DFT results

When SnTaMoS₆ (space group P3m1, #156) is calculated with r²SCAN, the electronic density of states near the Fermi level (within about 0.2 eV) is 0.333 states/eV per atom.
When C₂H₂BClF₃N (space group P1̄, #2) (pressure: 1 GPa) is calculated with r2SCAN+D3(BJ), the cell volume per atom is 11.4 A^3/atom. In experiments on C2H2BClF3N (P-1) at ambient pressure, the volume is 12.98 Å³/atom (173 K, diffraction).
We ran BLYP on beta-CoGa (+1.2% uniaxial deformation along [001]) and found that its electronic density of states near the Fermi level (within about 0.2 eV) is 0.761 states/eV per atom, its ⟨vF⟩ is 2.519 10⁵ m/s, its E(ε) − E(0) is -0.075 meV/atom and its uniaxial stress (tension positive) is 0.069 GPa.
When BiS₂ (bismuth disulfide) (space group C2/m, #12) is calculated with M08-HX, the computed smallest direct gap is 3.854 eV.
When PbPo (lead polonide) (space group F4̄3m, #216) is calculated with PBEsol+SOC, the cell volume per atom is 49.6 A^3/atom. In the lab, PbPo (Fm-3m) shows a volume of 35.77 Å³/atom (diffraction).
We ran GGA-PBEsol on Rh5Ni (space group Cmmm) and found that its ΔHf is 0.04 eV atom⁻¹.
When InMnGaBr6 (space group P312) is calculated with LDA, the stiffness matrix element C44 is 11.55 GPa, the largest on-site spin moment is 4.163 μ_B, the magnetocrystalline anisotropy energy E_MCA (positive favors an easy axis) is 0.021 meV/atom, the MAE per unit volume (positive for easy-axis anisotropy) is 0.115 MJ/m³, the orbital magnetic moment of the most magnetic element is 0.025 μ_B and the isotropic Poisson ratio (VRH) is 0.336.
We ran SCAN+rVV10 on CePtPO (space group P4/nmm, #129) (pressure: 8 GPa) and found that its electronic density of states near the Fermi level (within about 0.2 eV) is 0.837 states/eV per atom.
When TaCu₂ (space group Immm, #71) is calculated with WC, the ⟨vF⟩ is 5.127 10⁵ m/s.
We ran LDA on TiSHCl (space group R3m, #160) (ε_biax = +1.6% in the (0001) plane) and found that its cell volume per atom is 14.1 A^3/atom.
We ran GGA-PBEsol on TaMo3 (space group Immm) (-2% uniaxial strain along [001]) and found that its cell volume per atom is 15.7 A^3/atom.
We ran vdW-DF on Cd₃ZnSe₃Te (space group Pmm2, #25) and found that its cell volume per atom is 31.7 A^3/atom.
We ran r2SCAN+rVV10 on In₂AgAu₃Sn₃ (space group P3m1, #156) and found that its cell volume per atom is 23.2 A^3/atom.
We ran GGA-PBEsol on TaNi₄ (space group R3̄m, #166) and found that its lowest optical phonon frequency at Γ (imaginary shown as negative) is 67.01 cm^-1.
When L10 NbIr (ε_biax = -1.6% in the (100) plane) is calculated with r²SCAN (remark: doubtful), the E(ε) − E(0) is 14.11 meV/atom.
We ran LDA on KS (space group P-62m) (remark: doubtful: it includes the strain energy of another functional's geometry) and found that its ΔHf is -1.05 eV atom⁻¹. Measurements on KS (P-62m) find a formation enthalpy of -432.2 kJ/mol for K2S2 (298 K).
We ran r²SCAN on MoRh₃Al₂ (space group P4/mmm, #123) (ε = +1.5% along [001], all other strain components zero) and found that its average distance from each atom to its closest neighbor is 2.602 Å, its smallest first-neighbour distance of molybdenum is 2.770 Å and its longest Mo–X distance (X = first-shell neighbor) is 2.867 Å.
We ran r²SCAN on GeSnO2Cl2 (space group P4mm) and found that its electronic density of states near the Fermi level (within about 0.2 eV) is 0.410 states/eV per atom.
We ran SG4 on AuIn₃As₂Se₂ (space group P4̄m2, #115) and found that its ΔHf is -0.17 eV atom⁻¹.
We ran LDA on SnGe₂SeTe₂ (space group Cm, #8) (-0.75% uniaxial deformation along [010]) and found that its cell volume per atom is 26.0 A^3/atom.
We ran r²SCAN on SrEuAg₂Cu₂Ge₄ (space group C222, #21) and found that its electronic density of states near the Fermi level (within about 0.2 eV) is 0.529 states/eV per atom, its spin polarisation near the Fermi level is 45.02 % and its largest on-site spin moment is 6.807 μ_B.
When Sr2Ag2PSb (space group P-6m2) (+3% biaxial strain in the (10-10) plane) is calculated with HSE12s+SOC, the cell volume per atom is 27.3 A^3/atom.
When Co3BSn (space group Pm-3m) (+2.25% shear strain between [001] and [110]) is calculated with GGA-PBEsol, the electronic density of states near the Fermi level (within about 0.2 eV) is 0.673 states/eV per atom, the E(ε) − E(0) is 1.244 meV/atom and the shear stress component is 1.589 GPa.
When B₅Al₃PSb₇ (space group Pmm2, #25) is calculated with WC, the electronic density of states near the Fermi level (within about 0.4 eV) is 0.079 states/eV per atom.
We ran r²SCAN on In₄SiC₄ (space group P6₃mc, #186) and found that its Hill-averaged shear modulus GH is 62.17 GPa, its Young's modulus E in the Hill approximation is 157.6 GPa, its stiffness matrix element C11 is 219.0 GPa, its stiffness matrix element C12 is 101.1 GPa, its stiffness matrix element C13 is 54.19 GPa and its stiffness matrix element C33 is 177.9 GPa.
When Zr4Ir4FeCoNi2Al4 (space group I-42m) (+4.5% biaxial strain in the (001) plane) is calculated with r²SCAN (remark: doubtful), the largest on-site spin moment is 1.558 μ_B.
When Cd₅Hg₂S₇ (space group R3m, #160) is calculated with SevenNet-l3i5 (machine-learned potential), the lowest optical phonon frequency at Γ (imaginary shown as negative) is 18.29 cm^-1.
When SrVF₆ (space group C2/m, #12) (using the SrMoF₆ cell parameters) is calculated with HSE, the largest on-site spin moment is 0.965 μ_B.
We ran B1WC on MgTiIrAl (space group F-43m) and found that its cell volume per atom is 14.7 A^3/atom.
We ran GGA-PBEsol on MgZn₇O₈ (space group Cm, #8) (ε_biax = +0.8% in the (100) plane) and found that its orientationally averaged effective hole mass (harmonic average) is 0.568 mₑ, its E(ε) − E(0) is 0.736 meV/atom and its average in-plane normal stress (+ tensile, − compressive) is 1.359 GPa.
When C₂₀H₁₉NO₄ (space group P1̄, #2) is calculated with RS-DDH, the computed smallest direct gap is 3.843 eV.
When Ba₂LiAuIn₄ (space group Amm2, #38) is calculated with GGA-PBEsol, the ΔHf is -0.46 eV atom⁻¹.